First-principles data

| crystal | symmetry | theory | result | measured |
|---|---|---|---|---|
| GaAlAs2 | P-4m2 | PBEsol | modulus of rigidity (Hill average) 41.26 GPa; Young's modulus (Voigt–Reuss–Hill average) 103.7 GPa | - |
| Hg₂ZnSTe₂ | P3m1, #156 | MACE-MPA-0+D3(BJ) (machine-learned potential) | modulus of rigidity (Hill average) 8.46 GPa; Young's modulus (Voigt–Reuss–Hill average) 23.77 GPa; C11 52.41 GPa; C12 39.83 GPa; C13 27.78 GPa; C33 78.35 GPa | - |
| InAl₂P₃ | P3m1, #156 | PET-OMAD-S (machine-learned potential) | modulus of rigidity (Hill average) 36.40 GPa; Young's modulus (Voigt–Reuss–Hill average) 94.16 GPa; C11 131.4 GPa; C12 52.06 GPa; C13 43.01 GPa; C33 144.8 GPa | - |
| AlB2-type MgB2 | P6/mmm | PET-OMAD-S (machine-learned potential) | modulus of rigidity (Hill average) 121.8 GPa; Young's modulus (Voigt–Reuss–Hill average) 288.7 GPa; C11 442.8 GPa; C12 77.43 GPa; C13 16.32 GPa; C33 305.4 GPa | shear modulus 115.6 GPa (polycrystal, 295 K, resonant ultrasound spectroscopy), Young's modulus 273.5 GPa (ceramic, resonant ultrasound spectroscopy) |
| PbSnTe₂ | R3̄m, #166 | LDA | modulus of rigidity (Hill average) 33.03 GPa; Young's modulus (Voigt–Reuss–Hill average) 80.91 GPa; C11 91.13 GPa; C12 19.37 GPa; C13 36.34 GPa | - |
| Au₂Se₃ | Fdd2, #43 | SevenNet-l3i5 (machine-learned potential) | modulus of rigidity (Hill average) 9.07 GPa; Young's modulus (Voigt–Reuss–Hill average) 24.39 GPa; Poisson's ratio (Hill) 0.344; speed of sound (longitudinal, polycrystalline) 2.124 km s⁻¹; transverse elastic wave velocity in the polycrystal 1.035 km s⁻¹; θD from elastic constants 118.8 K | - |
| Ga6PAs2Sb3 | Pm | PET-MAD-S 1.6 (machine-learned potential) | modulus of rigidity (Hill average) 36.69 GPa; Young's modulus (Voigt–Reuss–Hill average) 90.73 GPa; Poisson's ratio (Hill) 0.236; calculated Vickers hardness (empirical relation) 5.540 GPa; speed of sound (longitudinal, polycrystalline) 4.483 km s⁻¹; transverse elastic wave velocity in the polycrystal 2.633 km s⁻¹ | - |
| ordered Sn₀.₅Si₀.₅O₂ | F4̄3m, #216 | PBE | modulus of rigidity (Hill average) 24.13 GPa; Young's modulus (Voigt–Reuss–Hill average) 66.89 GPa; C11 113.9 GPa; C12 90.06 GPa; C44 38.57 GPa | - |